Benchmark for CuSiO3·H2O dioptase

Lattice constant c. Calculations give 7.732 Å with PBEsol, 7.766 Å with PBE0, 7.771 Å with vdW-DF-cx, 7.849 Å with PBE, 7.747 Å with r2SCAN, 7.729 Å with r²SCAN+D3, 7.806 Å with LAK, 7.77 Å with HSE06, 7.913 Å with BEEF-vdW, 7.924 Å with BLYP, 7.968 Å with vdW-DF2, 7.627 Å with LDA, 7.712 Å with HSE06+D3 and 7.788 Å with PBE+D3. Experiment gives 7.8 Å (dioptase (phenacite type)), 7.778 Å (dioptase, single crystal, X-ray diffraction) and 7.796 Å (diffraction).

Density. Calculations give 3.3 g/cm³ with r²SCAN+U and 3.3 g/cm³ with r2SCAN. Measurements give 3.3 g/cm³ (dioptase).

Curie-Weiss temperature. Calculations give -17 K with r²SCAN+U. Measurements give -70 K (dioptase, polycrystal, vibrating-sample magnetometer).

Band gap. Calculations give 5.11 eV with PBE0, 4.31 eV with HSE06, 0.98 eV with revPBE+D3, 3.43 eV with r²SCANh, 1.16 eV with revTPSS, 0.95 eV with PBE, 0.77 eV with optB86b-vdW, 0.75 eV with vdW-DF3-opt2, 1.85 eV with r²SCAN+D3, 1.84 eV with r2SCAN, 0.85 eV with PBEsol, 0.97 eV with RPBE, 0.67 eV with LDA and 0.97 eV with revPBE. Experiment gives 3.8 eV (rhombohedral dioptase, hexahydrate, powder, 300 K, UV-VIS reflectance).

Volume. Calculations give 10.03 Å³/atom with r²SCAN, at 300 K with vibrations, 9.71 Å³/atom with HSEsol, 10.08 Å³/atom with LAK, 9.87 Å³/atom with PBEsol, 9.92 Å³/atom with r2SCAN, 9.98 Å³/atom with PBE0, 10.29 Å³/atom with PBE, 10.07 Å³/atom with revPBE+D3, 9.98 Å³/atom with vdW-DF-cx, 9.81 Å³/atom with r²SCAN+rVV10, 9.48 Å³/atom with LDA, 10.08 Å³/atom with rev-vdW-DF2, 10 Å³/atom with HSE06 and 9.98 Å³/atom with AM05. Measurements give 9.34 Å³/atom (diffraction), 9.92 Å³/atom (diffraction) and 9.99 Å³/atom (diffraction).

Formation energy. Calculations give -1.556 eV/atom with BLYP, -1.725 eV/atom with r²SCAN+rVV10, -1.619 eV/atom with rVV10, -1.538 eV/atom with PBE+D3, -1.595 eV/atom with PBEsol, -1.732 eV/atom with HSEsol, -1.678 eV/atom with PBE0, -1.725 eV/atom with SCAN, -1.524 eV/atom with PBE, -1.625 eV/atom with vdW-DF3-opt2, -1.808 eV/atom with LDA, -1.673 eV/atom with HSE06, -1.695 eV/atom with r2SCAN and -1.813 eV/atom with r²SCAN0. In the lab it is -324.8 kcal/mol for CuSiO3(H2O), or -1.761 eV/atom (formation enthalpy, dioptase).